Computed values

At the PET-OMat-S (machine-learned potential) level, SiGe [P-3m1] (+2.4% biaxial strain in the (0001) plane, other dimensions held) (remark: without LO-TO splitting) shows a highest-frequency Γ mode without LO–TO splitting of 454 cm^-1. When Si0.5Ge0.5 (diamond-type random alloy, Fd-3m) is measured, the highest zone-centre phonon is 490 cm⁻¹ (film, 300 K, Raman scattering).

According to PET-OMat-S (machine-learned potential), AuCu<sub>6</sub> [R-3m] (remark: without LO-TO splitting) has a highest-frequency Γ mode without LO–TO splitting of 247 cm^-1.

At the PET-OMat-S (machine-learned potential) level, Co3Ni4Cu [P4mm] (remark: without LO-TO splitting) shows a highest-frequency Γ mode without LO–TO splitting of 279 cm^-1.

At the r²SCAN+rVV10 level, GaP [P6<sub>3</sub>/mmc] (remark: without LO-TO splitting) shows a highest-frequency Γ mode without LO–TO splitting of 458 cm^-1. As measured, GaP (zinc blende, F-43m) has a highest zone-centre phonon of 367 cm⁻¹ (Raman spectroscopy).

According to r2SCAN, ordered Sn<sub>0.5</sub>Ge<sub>0.5</sub>O<sub>2</sub> [I-4m2] (remark: without LO-TO splitting) has a highest-frequency Γ mode without LO–TO splitting of 817 cm^-1.

At the PBEsol level, NaLiCu2Se2 [P4mm] (+3% uniaxial strain along [001]) (remark: without LO-TO splitting) shows a highest-frequency Γ mode without LO–TO splitting of 229 cm^-1.

At the SevenNet-l3i5 (machine-learned potential) level, AlCu [P-6m2] (+2.4% biaxial strain in the (0001) plane) (remark: without LO-TO splitting) shows a highest-frequency Γ mode without LO–TO splitting of 300 cm^-1.

According to PET-OMat-S (machine-learned potential), zinc-blende FeN [F-43m] (-0.8% uniaxial strain along [110]) (remark: without LO-TO splitting) has a highest-frequency Γ mode without LO–TO splitting of 612 cm^-1.

At the MEAM (force field) level, D03 Fe<sub>3</sub>Al (remark: without LO-TO splitting) shows a highest-frequency Γ mode without LO–TO splitting of 339 cm^-1.

According to MACE-MPA-0 (machine-learned potential), hexagonal La<sub>2</sub>O<sub>3</sub> (+2% uniaxial strain along [11-20]) (remark: without LO-TO splitting) has a highest-frequency Γ mode without LO–TO splitting of 410 cm^-1. As measured, unstrained La2O3 (P-3m1) has a highest zone-centre phonon of 408 cm⁻¹ (single crystal, Raman spectroscopy).

At the PBEsol level, CsCu<sub>2</sub>Br<sub>3</sub> [Cmcm] (on the lattice of CsCu2I3) (remark: without LO-TO splitting) shows a highest-frequency Γ mode without LO–TO splitting of 180 cm^-1.

According to PBE, a 2D sheet of GaSbSe<sub>2</sub>Te (+3% biaxial strain in its plane) (remark: without LO-TO splitting) has a highest-frequency Γ mode without LO–TO splitting of 195 cm^-1.

At the MACE-MPA-0 (machine-learned potential) level, PdIr<sub>3</sub>SiGe<sub>3</sub> [Pm] (remark: without LO-TO splitting) shows a highest-frequency Γ mode without LO–TO splitting of 363 cm^-1.

At the PBE level, MgZn<sub>2</sub>S<sub>2</sub>Se [P3m1] (remark: without LO-TO splitting) shows a highest-frequency Γ mode without LO–TO splitting of 344 cm^-1.

According to PBE, Ga3PAsSb [Imm2] (remark: without LO-TO splitting) has a highest-frequency Γ mode without LO–TO splitting of 319 cm^-1.

At the MACE-MPA-0 (machine-learned potential) level, LaCeH6 [R-3m] (remark: without LO-TO splitting) shows a highest-frequency Γ mode without LO–TO splitting of 1059 cm^-1.